DFT results

Compound & Symmetry & Method & Remark & Calculated band gap [eV] & experimental value \\
\hline
chi-WCo3 & - & DFT (PBE) & - & 0.00 & - \\
trigonal LiMgAlF6 & P321, trigonal & hybrid DFT (HSE06) & - & 10.38 & - \\
trigonal LuGeTaO6 & P312, trigonal & hybrid DFT (HSE06) & - & 5.11 & - \\
Cs2SnF6 & P-3m1 & G0W0 with spin-orbit coupling & - & 10.24 & - \\
KAgO & I4/mmm & DD-r2SCANH with spin-orbit coupling & - & 3.89 & - \\
monoclinic NaAsSe2 & C2/c, monoclinic & hybrid DFT (HSE06) & - & 1.66 & NaAsSe2 (gamma, monoclinic Pc): band gap 1.87 eV (powder, 300 K, diffuse reflectance) \\
ZnTaO3F & P21 & G0W0 with spin-orbit coupling & - & 5.76 & - \\
tetragonal CaTeO3 & P41, tetragonal & hybrid DFT (HSE06) & - & 4.59 & - \\
monoclinic Sr2CaBr6 & P21/c, monoclinic & r2SCAN+rVV10 & - & 5.16 & - \\
monoclinic Hf2Ni4Be13 & C2/m, monoclinic & DFT (r2SCAN) & - & 0.00 & - \\
rhombohedral Mn3O(CN2)2 & R3m, rhombohedral & DFT (r2SCAN) & - & 1.32 & - \\
trigonal NaSmS2 & P-3m1, trigonal & hybrid DFT (HSE06) & 4f levels left out & 2.98 & - \\
RbLiPt & P4/nmm & DFT (r2SCAN) & - & 1.06 & - \\
orthorhombic Ba4Zr3TiO12 & Amm2, orthorhombic & hybrid DFT (HSE06) & - & 4.55 & - \\
tetragonal BiCdO2I & P4mm, tetragonal & hybrid DFT (HSE06) & - & 2.63 & BiCdO2I (alloy, I4/mmm): band gap 2.52 eV (nanostructure, optical absorption edge) \\
rhombohedral LiMgCl3 & R-3, rhombohedral & DD-r2SCANH & - & 9.13 & - \\